DFT results

HSE06 run on InNbO6Ti (P42nm, No. 102) finished: atomic volume = 11.5 A^3/atom
HSE06 run on wurtzite AlSb finished: atomic volume = 29.4 A^3/atom [experiment: AlSb (F-43m): volume 28.86 Å³/atom (diffraction)]
r²SCAN run on B2C4Cs (Amm2, No. 38) finished: atomic volume = 15.5 A^3/atom
r²SCAN+rVV10 run on BaBi4Cl2O6 (I4/mmm, No. 139) finished: atomic volume = 18.7 A^3/atom
r²SCAN run on LaRe2Ga2C (P4/mmm) finished: atomic volume = 16.5 A^3/atom
r²SCAN run on Cd3In2Te6 (R3, No. 146) finished: atomic volume = 36.3 A^3/atom
r²SCAN run on pseudowollastonite-type SrGeO3 (C2/c) finished: atomic volume = 16.0 A^3/atom [experiment: volume 15.91 Å³/atom (293 K, diffraction)]
r²SCAN+rVV10 run on PrPt (Cmcm) finished: atomic volume = 24.3 A^3/atom
r²SCAN run on Na2PdH6 (Fm-3m) finished: atomic volume = 10.7 A^3/atom
HSE06 run on stannite CuGaSe4Zn2 finished: atomic volume = 22.7 A^3/atom
r²SCAN+rVV10 run on N3Sr2Ta (Cmc21, No. 36) finished: atomic volume = 16.0 A^3/atom [experiment: N3Sr2Ta (C2/c): volume 17.68 Å³/atom (diffraction)]
r²SCAN+rVV10 run on OsTe2 (Pa-3, No. 205) finished: atomic volume = 22.0 A^3/atom [experiment: volume 21.81 Å³/atom (diffraction)]
r²SCAN run on monoclinic CNa2O3 finished: atomic volume = 11.2 A^3/atom [experiment: volume 11.56 Å³/atom (295 K, diffraction)]
r²SCAN run on Cs2O7Tl2V2 (P-3m1, No. 164) finished: atomic volume = 20.4 A^3/atom
rev-vdW-DF2 run on ORb2 (P42/mnm, No. 136) finished: atomic volume = 30.4 A^3/atom [experiment: ORb2 (Fm-3m): volume 25.52 Å³/atom (diffraction)]
r²SCAN+rVV10 run on Sc2ZrReC4 (Immm) finished: atomic volume = 11.8 A^3/atom